Calculated properties

Calculations on CsPF6 (space group R-3, #148) with a fit to the RPA's screening (on r2SCAN's bands) yield a range-separation parameter of 1.44 Å⁻¹.
With r²SCAN, we obtain for CaLu2HfO4F4 (space group I-4, #82) a magnetic moment per atom of 0.00 μB per atom.
Calculations on YCo5 (space group Cmmm, #65) (double counting: fixed, kelvin: 600) with PBEsol+DMFT at 600 K with a fixed double counting, paramagnetic yield a band gap of the paramagnetic state from DMFT of 0.0 eV, a DFT+DMFT mass enhancement factor of 2.2, a linear specific-heat coefficient γ (DMFT, per f.u.) of 87.5 mJ/(mol K²), a largest PM-state long-lived site magnetic moment along one axis calculated with DMFT of 0.8 μB and a maximum root-mean-square z component of the instantaneous local moment in DMFT of 1.60 μB.
With r²SCAN, we obtain for LaMnC2 (space group Amm2, #38) a magnetic moment per atom of 0.58 μB per atom.
With r2SCAN+rVV10, we obtain for KNa2Cu3Te3 (space group P63/mmc, #194) a magnetic moment per atom of 0.00 μB per atom.
Calculations on Be2AlB (space group Cmcm) with r²SCAN yield a shear modulus μ of 109 GPa and a tensile modulus of 257 GPa.
With r²SCAN, we obtain for VZn3 (space group P4/mmm, #123) a magnetic moment per atom of 0.00 μB per atom.
Calculations on KHgAu(CN)3 (space group C2/m, #12) with r2SCAN, on the structure from r2SCAN+rVV10 yield an electronic contribution to the dielectric constant (r2SCAN) of 3.38.
With GGA-PBE, we obtain for LaEuMg (space group Fmmm, #69) a magnetic moment per atom of 0.00 μB per atom.
In the lab, LuOs3B2 (P6/mmm) shows a volume of 13.16 Å³/atom (diffraction). Calculations on LuOs3B2 (space group P6/mmm, #191) with r²SCAN yield an atomic volume of 13.1 Å³ per atom.
Calculations on Ti2CoB2 (space group Cmmm, #65) with r²SCAN yield a magnetic moment per atom of 0.22 μB per atom.
Calculations on Ni2HfTe2 (space group P21/m, #11) with r²SCAN yield an atomic volume of 22.1 Å³ per atom.
Calculations on B2H6 (space group C2/m, #12) with r2SCAN+D4 yield a lattice energy (E_latt) of 21.4 kJ mol⁻¹.
Calculations on melilite-type Ba2CuGe2O7 with r²SCAN yield a calculated minimum direct energy gap of 1.43 eV.
With r2SCAN+rVV10, we obtain for Na6BiH2Br (space group Fm-3m, #225) a mass per unit volume of 3.41 g cm⁻³ and a cohesive energy Ec of 2.20 eV/atom.
With r2SCAN+rVV10, we obtain for Rb2AuTaS4 (space group C2, #5) an atomic volume of 28.4 Å³ per atom.
With r2SCANh, we obtain for BaFeO4 (space group Pnma, #62) a site magnetic moment (max.) of 1.36 μB, a saturation magnetization of 0.00 T and a FM stabilisation energy against the most favourable competing order of -5 meV per magnetic atom.
Calculations on Ti3RhB4 (space group Pmmm, #47) with GGA-PBE yield a magnetic moment per atom of 0.00 μB per atom.
With GGA-PBE, we obtain for HfS2 (space group P-3m1, #164) a calculated minimum direct energy gap of 2.07 eV.
With HSE, we obtain for BiHf2O3F5 (space group Cm) an E_f of -3.14 eV/atom.
Calculations on LaSeCl (space group Pnma) with r2SCAN+D3 yield a magnetic moment per atom of 0.00 μB per atom.
Calculations on Mn5Se4Br2 (space group C2) with r2SCAN+rVV10 yield an E_f of -0.90 eV/atom.
Calculations on YScSe3 (space group Pnma, #62) with r2SCAN+rVV10 yield an E_f of -2.08 eV/atom.
Calculations on CuHgSeI (space group Pna21, #33) with r2SCAN+rVV10 yield a mass per unit volume of 7.07 g cm⁻³, an energy above the lowest-energy combination of other phases of 14 meV/atom and a cohesive energy Ec of 2.50 eV/atom.
With r2SCAN+U+rVV10, we obtain for MnTcO3 (space group R-3, #148) a mass per unit volume of 5.95 g cm⁻³.
With HSE, we obtain for Zr4Bi3 (space group I-43d, #220) a calculated Eg of 0.00 eV.
Calculations on Tc3Ni (space group P63/mmc, #194) with r²SCAN yield a shear modulus μ of 162 GPa and a tensile modulus of 414 GPa.
Calculations on CuCrF6 (space group R32, #155) with r2SCAN+U yield a site magnetic moment (max.) of 2.27 μB, a saturation magnetization of 0.00 T and a FM stabilisation energy against the most favourable competing order of -130 meV per magnetic atom.
Calculations on Na3BeH5 (space group I4/mcm, #140) with r²SCAN yield a mass per unit volume of 1.40 g cm⁻³, an energy above the lowest-energy combination of other phases of 2 meV/atom and a cohesive energy Ec of 2.38 eV/atom.
With r2SCAN, on the structure from HSE06, of the electrons alone, we obtain for KLuTa2O7 (space group I-4m2, #119) a refractive index from the r2SCAN meta-GGA of 2.112 and a Δn (r2SCAN) of 0.079.
With HSEsol, we obtain for ordered Mg0.4Cd0.2Zn0.4Te (space group I-4m2, #119) a calculated Eg of 2.26 eV.
Calculations on Rb2CdI4 (space group P21/m, #11) with r2SCAN+rVV10 yield a calculated Eg of 3.25 eV.